| formula | space group | system | method | result | observed |
|---|---|---|---|---|---|
| Al5Fe4Ir | P4/mmm, #123 | - | DFT-PBEsol | heat of formation -0.5 eV per atom | - |
| LiPd4Sb3Sr2 | P-4m2, #115 | - | DFT-PBEsol | heat of formation -0.8 eV per atom | - |
| CaLaNi8Sr2 | R3m, #160 | pressurized to 4 GPa | MACE-MPA-0 (machine-learned potential) | volume per atom 16 Å³ per atom | - |
| Ba2S3Sr | P-3m1, #164 | - | PBEsol+D3(BJ) | volume per atom 29 Å³ per atom | - |
| Br3CF3Ge | C2/m, #12 | pressurized to 3 GPa | optB88-vdW | electron effective mass m* 1.43 m0 | - |
| padmaite (BiPdSe) | - | - | DFT-PBEsol | theoretical bandgap energy 0.0 eV | band gap 0 eV (a metal, no gap) |
| As2Ba2Ca | Cmc2_1, #36 | - | hybrid DFT (HSE06) | theoretical E_g (direct) 1.630 eV | - |
| Cu2GaPdSc4 | R-3m, #166 | - | MS-B86bl | D(E) averaged from about 0.2 eV below to about 0.2 eV above E_F 0.676 states/eV per atom | - |
| BeHgSiSe4 | I-4 | - | DFT (r2SCAN) | density 5.551 g/cc; mean NN distance 2.324 angstrom; cell parameter a 5.674 angstrom; lattice parameter c 10.29 angstrom; mean bond length between the Si site and its 4 nearest neighbours 2.291 angstrom | - |
| Nb2Co8NiAl | P3m1 | - | DFT-PBEsol | cell parameter a 4.630 angstrom; lattice parameter c 7.497 angstrom; density 8.865 g/cc; mean NN distance 2.388 angstrom | - |
| Pt3VZn2 | P4/mmm, #123 | - | r2SCAN-L | theoretical bandgap energy 0.0 eV | - |
| C6H6BrNO | P2_1, #4 | - | HSE06+D3(BJ) | volume per atom 11 Å³ per atom | volume 11.13 Å³/atom (293 K, diffraction) |